crystal & symmetry & case & functional & remark & result & measured \\
\hline
ZnSiP$_{2}$ & C2 & - & hybrid DFT (HSE06) & - & electron effective mass 0.48 m_e & ZnSiP2 (I-42d): electron mass = 0.11 m_e \\
ScFeO$_{3}$ & Pnma & - & hybrid DFT (HSE06) & - & largest spin moment on one atom 4.166 μB & ScFeO3 (R3c): ordered moment = 3.71 μB (for Fe, 5 K, neutron powder diffraction) \\
CrTiZrN3 & I4mm & neutral N vacancy (next to 4 Cr, 1 Ti and 1 Zr), 30-atom cell & PBEsol+DMFT & - & largest lasting moment of a d shell in the paramagnet 2.765 μB; largest instantaneous moment of a d shell 3.139 μB & - \\
BaCdO$_{2}$ & Pnma & (0 0 1) face, t$_{film}$ = 11.9 Å & HSE03 & - & computed smallest direct gap 2.500 eV & - \\
Ta$_{2}$VFe & P4/mmm & - & DFT (LDA) & doubtful: it includes the strain energy of another functional's geometry & formation energy -0.2 eV/atom & - \\
BaHOCl & Pnma & (0 1 0) face, t$_{film}$ = 11.9 Å & DFT (r2SCAN) & - & distance between the film's outermost nuclei 10.80 Å; shortest distance between two atoms 0.969 Å & - \\
Ge$_{5}$SeS$_{5}$ & P1 & - & DFT-PBEsol & - & formation energy -0.3 eV/atom & - \\
ZnGaAlSe$_{3}$Te & P1 & neutral Al on the Zn site (Al$_\text{Zn}$), 35-atom supercell, elemental reference states & DFT-PBEsol & - & formation energy 0.9 eV & - \\
Ga4Se3S2 & C2/m & - & DFT (r2SCAN) & - & mean distance from Ga to its 6 nearest neighbours 2.625 Å & - \\
Pb$_{3}$CdSSe$_{3}$ & P1 & neutral Se on the S site (Se$_\text{S}$), 32-atom supercell, elemental reference states & DFT-PBEsol & - & formation energy 0.0 eV & - \\
Cu2Sb-type MnAlGe & - & Mn-site Pd (Pd$_\text{Mn}$), 1 of 8 replaced & hybrid DFT (HSE06) & - & density of states within about 0.4 eV of the Fermi level 0.266 states/eV per atom; spin polarisation near the Fermi level -25.52 %; net spin moment of the cell 23.3 μB; largest spin moment on one atom 3.672 μB & - \\
AgCu$_{6}$ & R$\bar{3}$ & Ag-site Pt (Pt$_\text{Ag}$), 1 of 4 replaced & DFT (r2SCAN) & - & lattice constant a 6.841 Å; lattice constant c 6.348 Å; mean distance from the doped site to its 12 nearest neighbours 2.600 Å; change in volume per atom -0.479 % & - \\
V2MoCr & P4/mmm & (110) surface, 8.4 Å film & BEEF-vdW & - & density of states within about 0.2 eV of the Fermi level 1.057 states/eV per atom & - \\
TaCo$_{2}$Ni & I$\bar{4}$m2 & (1 0 0) face, t$_{film}$ = 7.2 Å & DFT (r2SCAN) & - & density of states within about 0.2 eV of the Fermi level 0.647 states/eV per atom; spin polarisation near the Fermi level -7.76 %; largest spin moment on one atom 1.956 μB & - \\
BaLaTe$_{2}$ & P4/mmm & Te-site S (S$_\text{Te}$) (next to 4 Ba and 2 La), 1 of 16 replaced & DFT (r2SCAN) & - & lattice constant a 4.742 Å; lattice constant c 6.711 Å; mean distance from the doped site to its 6 nearest neighbours 3.203 Å; change in volume per atom -1.516 % & - \\
V2CrS6 & C2/m & - & DFT (LDA) & - & magnetic moment 0.2 μB/atom & - \\
W$_{4}$Mo$_{3}$CrC$_{8}$ & Amm2 & neutral Mo monovacancy (V$_\text{Mo}$) (site 2 of 3), cell size N$_{atoms}$ = 32 & BLYP & - & density of states within about 0.4 eV of the Fermi level 0.295 states/eV per atom & - \\
ZrNiSi & P6$_{3}$mc & (11$\bar{2}$0) face, t$_{film}$ = 6.0 Å & HSE12s & doubtful: the cells may differ in a second way, such as a distortion that only some of them made, so their differences needn't come from the stated change & work function 4.3 eV & - \\
B2 NiAl & - & - & hybrid DFT (HSE06) & - & volume 12 Å³/atom & volume = 11.96 Å³/atom (diffraction) \\
Au3Ag & I4/mmm & (100) surface, 4.1 Å film & DFT-PBEsol & - & density of states within about 0.2 eV of the Fermi level 0.309 states/eV per atom & - \\
Fe5Co6Si & Immm & - & DFT (r2SCAN) & without LO-TO splitting & highest zone-center phonon 330 cm-1 & - \\
Ge2SbSe3 & P-1 & - & DFT (LDA) & - & density of states within about 0.4 eV of the Fermi level 0.219 states/eV per atom & - \\
GaB$_{2}$P$_{3}$ & Imm2 & (1 0 0) face, t$_{film}$ = 6.7 Å & r²SCAN+SOC & doubtful: it includes the strain energy of another functional's geometry & surface energy 1.2 J/m2 & - \\
ScBiSe$_{3}$ & Cm & - & rVV10 & - & computed band gap 1.0 eV & - \\